DFT results

## C9H6CrO3 (P21/m)
r2SCAN+D3(BJ) results
volume: 10.7 Å³ per atom
experiment: volume = 11.10 Å³/atom (100 K, diffraction)

## Pb4 S1 Se4 Sr1 (No. 71)
PET-OMat-S (machine-learned potential) results
volume: 29.7 Å³ per atom

## Cu3AgHf2S4Se2 (P1)
PET-OMat-S (machine-learned potential) results
volume: 22.1 Å³ per atom

## HfWN2 (P-6), +1.6% biaxial strain in the (10-10) plane
LDA results
volume: 11.4 Å³ per atom

## Zn2HfGeO6 (R3)
PBEsol results
volume: 10.6 Å³ per atom

## Al (No. 225)
PET-OMat-S (machine-learned potential) results
volume: 16.4 Å³ per atom
experiment: volume = 16.60 Å³/atom (diffraction)

## Cu2 Ge1 Te3 (No. 43)
PBEsol results
volume: 26.2 Å³ per atom

## C6H8N2O2 (No. 14), +1% equibiaxial strain in (010)
rVV10 results
volume: 8.6 Å³ per atom
experiment: unstrained C6H8N2O2 (P21/c): volume = 9.13 Å³/atom (100 K, diffraction)

## Ru3Ge (P63/mmc)
HSE06 results
volume: 13.5 Å³ per atom

## C14H4S12 (No. 2)
rVV10 results
volume: 15.2 Å³ per atom
experiment: volume = 15.67 Å³/atom (292 K, diffraction)

## double perovskite Ba2ZnMoO6
PBEsol results
volume: 13.1 Å³ per atom

## C2 Cr3 Ga1 (No. 194), -0.5% strain applied along the [11-20] axis
PBEsol results
volume: 10.0 Å³ per atom

## Co1 Li1 Se2 (No. 166)
WC results
volume: 16.6 Å³ per atom

## Br2 Cl4 Cs1 Nb1 Rb1 (No. 119), +1.5% strain applied along the [001] axis
r2SCAN results
volume: 31.5 Å³ per atom

## Ba2 Mn1 O3 (No. 164), under 8 GPa pressure
rigid-ion Morse (force field) results
volume: 15.5 Å³ per atom
experiment: Ba2 Mn1 O3 (Cc) at ambient pressure: volume = 17.88 Å³/atom (diffraction)

## Mn1 Pd1 (No. 123)
HSE06 results
remark: not the ground state
volume: 15.6 Å³ per atom
experiment: volume = 14.84 Å³/atom (diffraction)

## Eu1 Fe5 (No. 191)
PET-OMat-S (machine-learned potential) results
volume: 15.0 Å³ per atom

## N2 Sc3 Y1 (No. 194), under 4 GPa pressure
PET-OMat-S (machine-learned potential) results
volume: 16.3 Å³ per atom

## La3 Lu1 Mg4 (No. 123), +1.5% equibiaxial strain in (001)
r2SCAN+D4 results
volume: 29.9 Å³ per atom

## Sc4IrCu3 (I4/mmm), I4/mmm order with 50% unlike pairs
PBEsol results
volume: 16.5 Å³ per atom

## Ag1 Au1 Ce2 Si2 (No. 156)
PET-OMat-S (machine-learned potential) results
volume: 22.2 Å³ per atom

## CoNi2In4 (R-3m)
MACE-MPA-0 (machine-learned potential) results
volume: 19.1 Å³ per atom

## C5H5Cl3Hf (No. 11), under 1.5 GPa pressure
PET-OMAD-S+D3(BJ) (machine-learned potential) results
remark: doubtful: it relaxed to a cell whose proportions differ from the given one's by over 8%
volume: 12.5 Å³ per atom

## C7H3F2N (P21/m), at 1 GPa
HSE06+D3(BJ) results
volume: 10.8 Å³ per atom
experiment: C7H3F2N (P21/m) at ambient pressure: volume = 11.80 Å³/atom (172 K, diffraction)

## Pb5SnS5Se (Pm)
PET-OMat-S (machine-learned potential) results
volume: 27.3 Å³ per atom

## Al2 Mg1 Si1 Zn1 (No. 107), +3% strain applied along the [110] axis
PBEsol results
volume: 17.8 Å³ per atom

## permingeatite (Cu3SbSe4), +2% strain applied along the [001] axis
PET-OMat-S (machine-learned potential) results
volume: 23.4 Å³ per atom
experiment: unstrained Cu3SbSe4 (I-42m): volume = 22.59 Å³/atom (diffraction)

## BeCdSnO4 (P-42c)
MACE-MPA-0 (machine-learned potential) results
volume: 14.0 Å³ per atom

## C20H14N2S6 (No. 14)
r2SCAN+D3(BJ) results
volume: 11.6 Å³ per atom
experiment: volume = 12.11 Å³/atom (271 K, diffraction)

## Ir2 O8 Ru1 W1 (No. 35), +3% strain applied along the [100] axis
PET-MAD-S 1.6 (machine-learned potential) results
volume: 11.0 Å³ per atom

## Ba2SrCaP2O (Immm)
SevenNet-0 (machine-learned potential) results
volume: 27.3 Å³ per atom

## Al5 Co1 Ni1 Ru3 (No. 99), under 4 GPa pressure
PBEsol results
volume: 12.3 Å³ per atom